compound  space group  functional  remark  formation energy [eV per atom]  observed
yttrium orthotantalate  Cmc21  BEEF-vdW  doubtful: it includes the strain energy of another functional's geometry  -3.25  YTaO4 (M' monoclinic, P2/c): formation enthalpy = -3.571 eV/atom (powder, 298 K, oxide melt solution calorimetry with literature oxide enthalpies)
Rb2NaNF6  Fm-3m  DFT-LDA  -  -1.83  -
Ta2N2SO  P-1  GGA-PBEsol  -  -1.46  -
Au2CuIn4  R-3m  r²SCAN  -  -0.21  -